First-principles data

compound; symmetry; system; method; remark; result; measured
rhombohedral Ga2SSe2; R3m; -; r²SCAN-L; doubtful: it includes the strain energy of another functional's geometry; formation energy -0.5 eV per atom; -
monoclinic C4H10Se; P2_1; at 4 GPa; mTASK; -; hole mass (harmonic mean over directions) 4.304 m_e; -
MgFeCu2N; P4/mmm; -; TM; -; volume 12 Å³ per atom; -
stillwellite-type SrBPO5; -; -; PBEsol; -; formation energy -2.7 eV per atom; -
trigonal MgP2O6; P-31m; -; rSCAN; -; formation energy -2.5 eV per atom; -
tetragonal Ir8Ag; I4/mmm; -; HSE06; doubtful: it includes the strain energy of another functional's geometry; formation energy 0.4 eV per atom; -
orthorhombic PdAu5Ag4; Cmmm; -; PET-OMat-S (machine-learned potential); -; bulk modulus 116 GPa; -
hexagonal Ti4PbSiC2; P-6m2; -; HSE12s; -; volume 14 Å³ per atom; -
trigonal Ti2Ni4ZnAl; P-3m1; -; r2SCAN; -; density of states within about 0.2 eV of the Fermi level 0.758 states/eV per atom; -
orthorhombic CdGeAs2; Ama2; -; HSE06; -; calculated band gap 0.0 eV; CdGeAs2 (I-42d): band gap 0.57 eV
tetragonal KAlTe2; P4_2/m; -3% biaxial strain in the (001) plane; HSE06; -; mean electron effective mass 0.68 electron masses; -
monoclinic ScAl2BN4; P2/m; -; PET-OMat-S (machine-learned potential); -; formation energy -0.8 eV per atom; -